Computed values

* Nb₃TeI₇ (space group P3m1, trigonal): HSE06+D3(BJ) calculated band-gap energy 1.2 eV
* La3NbO7 (space group Pnma), -2.4% biaxial strain in the (100) plane: HSE06 calculated band-gap energy 4.4 eV [experimental value: unstrained La3NbO7 (phase not stated): band gap = 3.9 eV (powder)]
* PdSBr (space group C2/m, monoclinic): TASK calculated band-gap energy 0.9 eV
* Hf2ZrTiO8 (space group C2/m), +0.5% biaxial strain in the (001) plane: DD-r²SCANH calculated band-gap energy 4.6 eV
* Ca₃Cu₂Hg₂P₄ (space group P3̄m1, trigonal): evGW0@r²SCAN (remark: doubtful) calculated band-gap energy 0.6 eV
* BaHgZn₂ (space group R3m, rhombohedral), same cell size and shape as BaMgZn₂: PBEsol calculated band-gap energy 0.0 eV
* Hf₃VFe₈ (space group R3m, rhombohedral): r2SCAN (remark: doubtful) calculated band-gap energy 0.0 eV
* Bi₂Si₃O₉ (space group P6₃/m, hexagonal): HSE12 calculated band-gap energy 5.6 eV
* Hf₆Co₄Cu₅Au (space group Amm2, orthorhombic), at 16 GPa: HSE06 calculated band-gap energy 0.0 eV
* Ga₃Se₂ (space group R3̄m, rhombohedral): r2SCAN calculated band-gap energy 0.0 eV
* VFe3 (space group Pm-3n): PBEsol (remark: doubtful) calculated band-gap energy 0.0 eV
* InGa₄N₂As₃ (space group R3m, rhombohedral): HSE06 calculated band-gap energy 0.0 eV
* C₁₂H₄F₄Cl₂Se₂ (space group P1̄, triclinic): HSE06+D3 calculated band-gap energy 2.7 eV
* orthorhombic Sb₂S₃: HSE06+D3(BJ) calculated band-gap energy 1.8 eV [experimental value: band gap = 1.72 eV (stibnite)]
* ScCl₃ (space group Pmmn, orthorhombic): optPBE-vdW calculated band-gap energy 2.7 eV
* Ni₉ZnIn₂ (space group P4/mmm, tetragonal): r2SCAN calculated band-gap energy 0.0 eV
* Ag₆SeO₆ (space group R3̄, rhombohedral): HSE06 calculated band-gap energy 0.9 eV
* Mn₂HfWO₈ (space group Cmmm, orthorhombic): HSE12s calculated band-gap energy 2.7 eV
* Sr₂MgI₆ (space group C2/m, monoclinic): HSE06+D3(BJ) calculated band-gap energy 4.2 eV
* Ti₂NbSb (space group P4/mmm, tetragonal): MS-B86bl calculated band-gap energy 0.0 eV
* Ge₂In₂S₅ (space group P3̄m1, trigonal): HSE06 calculated band-gap energy 0.9 eV
* In₃PAs₂ (space group Cm, monoclinic): PBEsol calculated band-gap energy 0.0 eV [experimental value: In3PAs2 (alloy, F-43m): band gap = 0.7 eV (0 K, transmission edge and photoluminescence)]
* Mg₂GeSe₄ (space group Fd3̄m, cubic), -0.75% equibiaxial strain in (001): PBEsol calculated band-gap energy 0.0 eV [experimental value: unstrained Mg2GeSe4 (orthorhombic, Pnma): band gap = 2.02 eV (single crystal)]
* ordered AlP₀.₁₂₅As₀.₃₇₅Sb₀.₅ (space group C2, monoclinic), [010] axis strained uniaxially by -1.5%: PBEsol calculated band-gap energy 1.0 eV
* spinel CdGa₂O₄, at 4 GPa: HSE06 calculated band-gap energy 3.5 eV [experimental value: CdGa2O4 (Fd-3m) at ambient pressure: band gap = 3.5 eV (powder, diffuse reflectance)]
* Hf3TiO8 (space group R-3m): WC calculated band-gap energy 2.0 eV
* Al₇P₂As₃Bi₂ (space group R3m, rhombohedral), +0.8% equibiaxial strain in (0001): SG4 calculated band-gap energy 0.0 eV
* Sr₃AsClBr₂ (space group P4/mmm, tetragonal): r2SCAN calculated band-gap energy 1.9 eV
* Tl₂NiCl₅ (space group I4mm, tetragonal): PBEsol calculated band-gap energy 0.5 eV
* Ca₂Au₄GaGe₃ (space group P4̄m2, tetragonal), at 2 GPa: HSE06 calculated band-gap energy 0.0 eV
* Nb₂O₅ (space group Pnma, orthorhombic): MGGAC calculated band-gap energy 3.5 eV [experimental value: Nb2O5 (phase not stated): band gap = 3.48 eV]
* Pd₅In (space group Cmmm, orthorhombic), under +2.4% shear between [010] and [100]: r2SCAN calculated band-gap energy 0.0 eV